Computed values

Task: estimate the rev-vdW-DF2 result for Mg10Si3O14(OH)4 (space group Pnn2).
Answer: formation energy -2.63 eV per atom
Experiment gives Mg10Si3O14(OH)4 (superhydrous B, Pnnm) a formation enthalpy of -9328 kJ/mol (298 K, drop-solution calorimetry).

Q: What does r2SCAN+D3 give for hexagonal ReB2?
A: The formation energy is -0.47 eV per atom.

Q: What does optB88-vdW give for B2 TlBr?
A: The formation energy is -0.89 eV per atom.
When it is measured, the formation enthalpy is -41.4 kcal/mol, or -0.898 eV/atom (single crystal, 298 K).

Task: estimate the revPBE result for LiCaAlF6 (LiCAF).
Answer: formation energy -3.45 eV per atom

Task: estimate the r2SCANh result for yttrium aluminum garnet (Y3Al5O12).
Answer: formation energy -3.61 eV per atom
Experimentally, Y3Al5O12 (Ia-3d) has a formation enthalpy of -7177 kJ/mol (298 K, calorimetry).

Task: estimate the PBE result for orthorhombic NaBF4.
Answer: formation energy -2.95 eV per atom
Measurements on it find a formation enthalpy of -1844.7 kJ/mol (298 K).

Task: estimate the r2SCAN, corrected for spin-orbit coupling result for permingeatite (Cu3SbSe4).
Answer: formation energy -0.23 eV per atom
In experiments on it, the formation enthalpy is -178.6 kJ/mol (powder, 298 K, EMF).

Task: estimate the LDA result for willemite (Zn2SiO4).
Answer: formation energy -2.33 eV per atom
In experiments on it, the formation enthalpy is -1636.7 kJ/mol (298 K).

Task: estimate the r2SCAN+rVV10, corrected for spin-orbit coupling result for U3Si (space group I4/mcm).
Answer: formation energy -0.26 eV per atom
When it is measured, the formation enthalpy is -22 kcal/mol (298 K).

Task: estimate the BEEF-vdW, with its ensemble's spread result for rutile ZnF2.
Answer: formation energy -2.41 eV per atom
Measurements on it find a formation enthalpy of -736.4 kJ/mol, or -2.544 eV/atom (298 K).

Q: What does B3LYP give for KTiO(AsO4) (space group Pna21)?
A: The formation energy is -2.33 eV per atom.

Task: estimate the BEEF-vdW, with its ensemble's spread result for B2 TiOs (space group #221).
Answer: formation energy -0.71 eV per atom